First-principles data

Task: estimate the PBE result for PtV2P2Br2 (C2/m) (+1% uniaxial strain along [100]).
Answer: lattice constant a 12.82 Å, lattice constant b 3.459 Å, lattice constant c 6.229 Å, density 6.447 g/cm³, mean distance to the nearest neighbour 2.415 Å and shortest distance from V to its first shell of neighbours 2.308 Å

Task: estimate the PBE result for LaFeS3 (R3m).
Answer: lattice constant a 6.458 Å, lattice constant c 8.372 Å, density 4.793 g/cm³, mean distance to the nearest neighbour 2.395 Å, shortest distance from Fe to its first shell of neighbours 2.245 Å and longest distance from Fe to its first shell of neighbours 2.437 Å

Q: What does r2SCAN give for ordered Sc0.75Ga0.25N (C2/m, #12) (6 GPa)?
A: The lattice constant a is 10.29 Å, the lattice constant b is 3.118 Å, the lattice constant c is 5.418 Å, the density is 5.047 g/cm³, the mean distance to the nearest neighbour is 2.181 Å and the mean distance from the Ga site to its 6 nearest neighbours is 2.180 Å.

Q: What does PBE+U give for Sr2CrSO6 (I4/m)?
A: The lattice constant a is 5.336 Å and the lattice constant c is 8.131 Å.

Q: What does PBE give for Li2FeTe2 (P-4m2) (-0.5% biaxial strain in the (001) plane) (remark: not the ground state)?
A: The lattice constant a is 4.388 Å, the lattice constant c is 6.690 Å, the density is 4.190 g/cm³, the mean distance to the nearest neighbour is 2.726 Å, the shortest distance from Li to its first shell of neighbours is 2.703 Å and the longest distance from Li to its first shell of neighbours is 2.816 Å.

Q: What does PBEsol give for Ti2HfN3 (I4/mmm, #139)?
A: The lattice constant a is 3.060 Å, the lattice constant c is 12.97 Å, the density is 8.648 g/cm³ and the mean distance to the nearest neighbour is 2.087 Å.

Q: What does PBEsol give for GaInPAs (Cm, #8) (+1.5% uniaxial strain parallel to [010])?
A: The lattice constant a is 13.49 Å, the lattice constant b is 4.125 Å, the lattice constant c is 11.47 Å, the density is 5.008 g/cm³, the mean distance to the nearest neighbour is 2.439 Å and the shortest distance from P to its first shell of neighbours is 2.358 Å.

Q: What does PBEsol give for CdLa2O4 (I4/mmm, #139) (4 GPa)?
A: The lattice constant a is 4.191 Å, the lattice constant c is 11.84 Å, the density is 7.257 g/cm³, the mean distance to the nearest neighbour is 2.273 Å and the mean distance from the La site to its 4 nearest neighbours is 2.405 Å.

Task: estimate the PBE result for a 2D slab of PtZrS2Se2 (+3% in-plane uniaxial strain perpendicular to the shortest lattice vector).
Answer: lattice constant a 3.675 Å, lattice constant b 6.232 Å, mean distance to the nearest neighbour 2.493 Å, height between the outermost atoms 3.266 Å, shortest distance from Zr to its first shell of neighbours 2.509 Å and longest distance from Zr to its first shell of neighbours 2.775 Å

Task: estimate the PBEsol result for AgPd2 (Cmcm, #63) (8 GPa).
Answer: lattice constant a 3.913 Å, lattice constant b 11.67 Å, lattice constant c 3.824 Å, density 12.20 g/cm³ and mean distance to the nearest neighbour 2.719 Å

Q: What does PBEsol give for CsSb4F13 (I-4, #82) (remark: doubtful)?
A: The lattice constant a is 9.546 Å.

Q: What does PBE+D3(BJ) give for ZrTe2 (P-3m1, #164) ((0001) biaxial strain, ε = +0.75%)?
A: The lattice constant a is 3.905 Å, the lattice constant c is 6.518 Å, the density is 6.684 g/cm³, the mean distance to the nearest neighbour is 2.892 Å, the shortest distance from Zr to its first shell of neighbours is 2.892 Å and the longest distance from Zr to its first shell of neighbours is 2.892 Å.
As measured, unstrained ZrTe2 (CdI2 type, P-3m1) has a = 3.95 Å. As measured, unstrained ZrTe2 (P-3m1) has a density of 6.38 g/cm³.

Q: What does PBE+D3(BJ) give for ordered Mo0.25W0.75S2 (Imm2, #44) ((001) biaxial strain, ε = -0.8%)?
A: The lattice constant a is 3.127 Å, the lattice constant b is 24.03 Å, the lattice constant c is 5.472 Å, the density is 7.299 g/cm³, the mean distance to the nearest neighbour is 2.400 Å and the shortest distance from Mo to its first shell of neighbours is 2.396 Å.

Task: estimate the PBEsol result for ordered Sn0.75Ge0.25Te (R3m, #160) (-3.6% uniaxial strain parallel to [11-20]).
Answer: lattice constant a 8.764 Å, lattice constant c 11.07 Å, density 6.506 g/cm³, mean distance to the nearest neighbour 2.934 Å, shortest distance from Ge to its first shell of neighbours 2.838 Å and longest distance from Ge to its first shell of neighbours 2.876 Å

Q: What does r2SCAN give for Zr2Pb3O7 (I4/mmm, #139)?
A: The lattice constant a is 4.156 Å, the lattice constant c is 21.05 Å, the density is 8.369 g/cm³ and the mean distance to the nearest neighbour is 2.197 Å.

Task: estimate the PBE result for Sn6Cu5Au (C2/m, #12).
Answer: lattice constant a 12.65 Å, lattice constant b 4.217 Å, lattice constant c 9.038 Å, density 8.451 g/cm³, mean distance to the nearest neighbour 2.634 Å and β of the conventional cell 90.40 °

Q: What does PBE+U give for Fe4Mn3TmO12 (Immm, #71)?
A: The lattice constant a is 7.496 Å, the lattice constant b is 7.505 Å and the lattice constant c is 7.519 Å.

Task: estimate the PBE+D3(BJ) result for Zn2NCl (P3m1, #156) ((0001) biaxial strain, ε = +2%).
Answer: lattice constant a 3.513 Å, lattice constant c 6.398 Å, density 4.377 g/cm³, mean distance to the nearest neighbour 2.068 Å, shortest distance from N to its first shell of neighbours 1.885 Å and longest distance from N to its first shell of neighbours 2.043 Å

Q: What does PBEsol give for Mn3FeSi4 (R3)?
A: The lattice constant a is 6.306 Å, the lattice constant c is 7.691 Å, the density is 6.264 g/cm³ and the mean distance to the nearest neighbour is 2.257 Å.

Q: What does PBE+D3(BJ) give for AlB5N6 (R32) (-1.6% uniaxial strain along [11-20])?
A: The lattice constant a is 4.513 Å, the lattice constant c is 19.53 Å, the density is 2.409 g/cm³, the mean distance to the nearest neighbour is 1.476 Å, the shortest distance from B to its first shell of neighbours is 1.412 Å and the longest distance from B to its first shell of neighbours is 1.506 Å.

Task: estimate the PBEsol result for stannite-type SnCoCu2Se4 ((110) biaxial strain, ε = +1.2%).
Answer: lattice constant a 5.632 Å, lattice constant c 11.17 Å, density 5.821 g/cm³, mean distance to the nearest neighbour 2.383 Å, shortest distance from Sn to its first shell of neighbours 2.630 Å and longest distance from Sn to its first shell of neighbours 2.645 Å
As measured, unstrained SnCoCu2Se4 (stannite, I-42m) has a = 5.677, c = 11.332 Å (powder XRD). As measured, unstrained SnCoCu2Se4 (tetragonal, I-42m) has a density of 5.6699 g/cm³ (calculated from X-ray cell).

Task: estimate the PBE result for PdPt3Si4 (Pm, #6) (-2% uniaxial strain parallel to [100]).
Answer: lattice constant a 5.534 Å, lattice constant b 3.625 Å, lattice constant c 6.053 Å, density 10.99 g/cm³, mean distance to the nearest neighbour 2.433 Å and shortest distance from Si to its first shell of neighbours 2.423 Å

Q: What does r2SCAN+D3(BJ) give for NbAlAs2Cl2 (P2/m, #10) (8 GPa)?
A: The lattice constant a is 5.706 Å, the lattice constant b is 2.940 Å, the lattice constant c is 6.483 Å, the density is 5.262 g/cm³, the mean distance to the nearest neighbour is 2.489 Å and the shortest distance from Al to its first shell of neighbours is 2.479 Å.

Q: What does PBE give for ordered Ga0.5Al0.5Sb (P-4m2, #115) (+3% uniaxial strain parallel to [110])?
A: The lattice constant a is 4.449 Å, the lattice constant c is 6.155 Å, the density is 4.640 g/cm³, the mean distance to the nearest neighbour is 2.704 Å, the shortest distance from Ga to its first shell of neighbours is 2.706 Å and the longest distance from Ga to its first shell of neighbours is 2.706 Å.

Task: estimate the PBEsol result for Cu3Fe (P4/mmm, #123) ((001) biaxial strain, ε = +2.4%).
Answer: lattice constant a 3.617 Å, lattice constant c 3.553 Å, density 8.804 g/cm³, mean distance to the nearest neighbour 2.535 Å, shortest distance from Fe to its first shell of neighbours 2.535 Å and longest distance from Fe to its first shell of neighbours 2.558 Å

Q: What does PBE+U give for Co4OF6 (Ccce, #68)?
A: The lattice constant a is 9.872 Å, the lattice constant b is 9.898 Å and the lattice constant c is 5.004 Å.

Q: What does PBEsol give for ordered Hf0.5Zr0.5Si (P2_1/c, #14) (-1.5% uniaxial strain parallel to [001])?
A: The lattice constant a is 6.471 Å, the lattice constant b is 6.915 Å, the lattice constant c is 6.356 Å, the density is 8.022 g/cm³, the mean distance to the nearest neighbour is 2.557 Å and the shortest distance from Hf to its first shell of neighbours is 2.686 Å.

Q: What does PBE give for RhCo2Ni (Pmm2) (-2.4% uniaxial strain along [010])?
A: The lattice constant a is 2.615 Å, the lattice constant b is 4.035 Å, the lattice constant c is 4.453 Å, the density is 9.877 g/cm³, the mean distance to the nearest neighbour is 2.496 Å and the shortest distance from Co to its first shell of neighbours is 2.481 Å.

Q: What does r2SCAN give for HfZr2Se6 (I4/mmm, #139) (6 GPa)?
A: The lattice constant a is 4.554 Å, the lattice constant c is 19.31 Å, the density is 6.922 g/cm³, the mean distance to the nearest neighbour is 2.783 Å and the mean distance from the Se site to its 4 nearest neighbours is 2.788 Å.

Task: estimate the PBEsol result for WRe (Cmmm) (-1% biaxial strain in the (100) plane).
Answer: lattice constant a 3.151 Å, lattice constant b 4.391 Å, lattice constant c 4.351 Å, density 20.41 g/cm³, mean distance to the nearest neighbour 2.686 Å and shortest distance from W to its first shell of neighbours 2.686 Å

Task: estimate the LDA result for Ba2PCl (R-3m).
Answer: lattice constant a 4.550 Å, lattice constant c 21.81 Å, density 4.344 g/cm³, mean distance to the nearest neighbour 3.156 Å, shortest distance from P to its first shell of neighbours 3.114 Å and longest distance from P to its first shell of neighbours 3.114 Å
When it is measured, a = 4.63, c = 22.71 Å (anti-α-NaFeO2 type) and the density is 4.01 g/cm³ (anti-α-NaFeO2 type).

Q: What does PBEsol give for ScAlO3 (R3c) (-0.8% biaxial strain in the (0001) plane)?
A: The lattice constant a is 5.026 Å, the lattice constant c is 13.25 Å, the density is 4.121 g/cm³, the mean distance to the nearest neighbour is 1.905 Å, the shortest distance from O to its first shell of neighbours is 1.870 Å and the longest distance from O to its first shell of neighbours is 2.182 Å.
Experiment gives unstrained ScAlO3 (perovskite, Pnma) a density of 4.28 g/cm³.